Calculated properties

polar orthorhombic hafnia (space group Pca21, No. 29), uniaxial strain ε = +3% along [100]
functional: DFT (PBE)
volume: 11 Å^3/atom
experiment: unstrained HfO2 (P21/c): volume 11.53 Å³/atom (diffraction)